Pb2HfTiO6 (space group P4/mmm), at 3 GPa; WC; calculated minimum direct energy gap: 1.620 eV
K2NaGaP2 (space group Ibam), -3% uniaxial strain along [010]; revPBE; calculated minimum direct energy gap: 1.563 eV
ordered Al0.5Ga1.5O3 (space group Cm); GW (G0W0 from PBE); calculated minimum direct energy gap: 4.809 eV [observed: Al0.5Ga1.5O3 (alloy, monoclinic beta, C2/m): band gap 5.15 eV (film, XPS energy loss onset)]
ClRb (space group Pm-3m), +2% (111) biaxial strain; AM05; calculated minimum direct energy gap: 4.772 eV [observed: unstrained ClRb (NaCl type, Fm-3m): band gap 8.2 eV]
ordered MoSe0.5Te1.5 (space group P3m1); HSE03; calculated minimum direct energy gap: 0.611 eV
AgF6InRb2 (space group Fm-3m); hybrid DFT (HSE06); calculated minimum direct energy gap: 3.640 eV
wurtzite BeTe (space group P6_3mc); HSE06@PBE; calculated minimum direct energy gap: 3.488 eV [observed: BeTe (F-43m): smallest direct gap 4.2 eV]
B5N6Sb (space group Cm); HSE06@PBE; calculated minimum direct energy gap: 4.275 eV
LaO6Pb2Ta (space group C2/m); SCAN; calculated minimum direct energy gap: 2.206 eV
Ge2S5Sb2 (space group Cm); HSE03; calculated minimum direct energy gap: 0.487 eV
CFNaO3Zn (space group P-6m2); vdW-DF-cx; calculated minimum direct energy gap: 1.999 eV
ordered Ga0.5Al0.5Sb (space group P-4m2); TPSS; calculated minimum direct energy gap: 0.568 eV